First-principles data

GaPO4 (gallium phosphate) (C2/m) by PBE => theoretical least direct gap 3.08 eV; vs lab value: GaPO4 (P3121): band gap = 7.1 eV
Co3Cr2F15 (Pnma), transition: Néel by r2SCAN+U fit to orders, Monte Carlo => Néel temperature by the fit to orders 254 K
N3Cl (Cmc21) by r2SCAN+D4 => volume 19 Å³ per atom
CeHfF7 (P21) by r2SCAN (remark: the magnetic order is undecided) => magnetic moment 0.1 μB per atom
FeBrCl2 (C2/c) by r2SCAN+U+rVV10 => density 3.79 g/cm³, energy above competing phases 82 meV/atom
FeZrBr6 (C2/c) by r2SCAN+U => volume 32 Å³ per atom
YCu4Hg (F-43m) by the RPA on formation and cohesion (on PBEsol's orbitals) => formation energy by the RPA -0.31 eV per atom, cohesive energy by the RPA 3.18 eV per atom
ZnCr2TiO6 (R3) by r2SCAN+U => density 5.19 g/cm³, energy above competing phases 69 meV/atom
Ba4O3(OH)2 (P-3m1) by r2SCAN+rVV10 => magnetic moment 0.0 μB per atom
YPtSi (P-6m2) by r2SCAN => density 8.66 g/cm³, cohesive energy 6.07 eV/atom, states at Fermi level 0.68 per eV per atom
LuUO4 (P4/mmm) by PBEsol => volume 12 Å³ per atom
HfPdSi (Pnma) by r2SCAN => formation energy -1.0 eV per atom
CrWSi4N8 (P-6m2) by r2SCAN+rVV10 => volume 10 Å³ per atom
Cs2RuH5 (C2/m) by HSE06 => theoretical band gap 2.6 eV
LiBeB3N4 (R3m) by r2SCANh => magnetic moment 0.0 μB per atom
Gd8O5N4H2 (R-3m) by r2SCAN => density 8.39 g/cm³, energy above competing phases 65 meV/atom, cohesive energy 6.12 eV/atom
CsCr3As3 (P21/m) by r2SCAN+rVV10 => largest atomic moment 2.57 μB, magnetisation 0.16 T, size of the spin polarisation at Fermi level 69 %, lead of parallel spins over the best other order -146 meV per magnetic atom
Ni2Co3O8 (R-3m) by r2SCAN => largest atomic moment 1.41 μB, magnetisation 0.09 T, size of the spin polarisation at Fermi level 100 %, lead of parallel spins over the best other order 36 meV per magnetic atom
LuCu2BS4 (I-42m) by r2SCAN => density 5.72 g/cm³, energy above competing phases 103 meV/atom, cohesive energy 4.66 eV/atom
Pd2BeSi (P21), spin polarization neglected by r2SCAN => formation energy -0.5 eV per atom
LaRuSi3 (I4mm) by rev-vdW-DF2 => formation energy -0.7 eV per atom
Li2Mo3F12 (P21/c) by r2SCAN+U => largest atomic moment 1.64 μB, magnetisation 0.00 T, lead of parallel spins over the best other order -6.8 meV per magnetic atom
Lu2CuO4 (I4/mmm) by r2SCAN => formation energy -2.9 eV per atom
anti-K2NiF4-type Ca4Bi2O by HSE06 => theoretical least direct gap 1.77 eV, density 5.30 g/cm³, energy above competing phases -62 meV/atom